Computed values

1. ordered Sn0.25Ge0.5Si0.25O2 in Cmmm, -1.5% uniaxial strain parallel to [100]: WC calculated E_g^dir 1.846 eV
2. Ag2CuAl in P3m1, +1.6% uniaxial strain parallel to [11-20]: PBE+D3 density of electronic states g(E) within roughly 0.2 eV on either side of the Fermi level 0.206 states/eV per atom
3. HfZrS4, sheet, +1% uniaxial strain in its plane, at right angles to a shortest lattice vector: optB88-vdW EA 5.52 eV
4. YFe5 in P6/mmm, -1% equibiaxial strain in (0001): DFT (PBEsol) volume 13.2 A^3/atom; vs measured: unstrained YFe5 (P6/mmm): volume 13.90 Å³/atom (diffraction)
5. GaS in R-3m: HSE06@PBE calculated E_g 2.33 eV; vs measured: GaS (3-layer polytype, R-3m): band gap 2.55 eV (film, room-temperature photoluminescence)
6. LaBi2FeO6 in R3: DFT (PBEsol) formation enthalpy -1.75 eV per atom
7. TiCo6Ge6 in P6/mmm, -3.6% equibiaxial strain in (11-20): CHGNet 0.3.0 (machine-learned potential) energy difference ΔE with respect to the unstrained lattice 21.21 meV/atom, mean in-plane stress σ_∥ (positive = tensile) -8.389 GPa
8. rock-salt KBr in Fm-3m: DFT (r2SCAN) electron effective mass 0.39 mₑ; vs measured: electron mass 0.7 m_e (polaron mass, low temperature, cyclotron resonance)
9. CdTe: DFT (PBEsol) (remark: doubtful) static ε_r 12.4; vs measured: static permittivity 10.2 (zincblende, 300 K)
10. ordered RuGe0.5Si0.5 in P2_1, -0.8% uniaxial strain parallel to [010]: mBJ calculated E_g^dir 0.335 eV; vs measured: unstrained RuGe0.5Si0.5 (alloy, P213): band gap 0.2 eV (electrical transport)
11. LaH2 in Fm-3m, on the lattice of LuH2: rev-vdW-DF2 density of electronic states g(E) within roughly 0.2 eV on either side of the Fermi level 0.213 states/eV per atom, average Fermi velocity 7.283 10⁵ m/s
12. InGa3AlP5 in R3m, +2.25% biaxial strain in the (0001) plane, other dimensions held: DFT (r2SCAN) hole effective mass (harmonic mean over directions) 0.273 mₑ, energy difference ΔE with respect to the unstrained lattice 13.13 meV/atom, mean in-plane stress σ_∥ (positive = tensile) 4.160 GPa
13. SrPbHfTiO6 in Pmmm, +3% biaxial strain in the (001) plane: DFT (LDA) hole effective mass (harmonic mean over directions) 0.476 mₑ
14. MnPdPtNi in Pmmm: PET-OMat-S (machine-learned potential) formation enthalpy -0.25 eV per atom
15. Ge2Sb2S5 in Cm: PET-OMAD-S (machine-learned potential) formation enthalpy -0.25 eV per atom
16. PtPd2Co3Si3 in Amm2: MACE-MPA-0 (machine-learned potential) volume 12.6 A^3/atom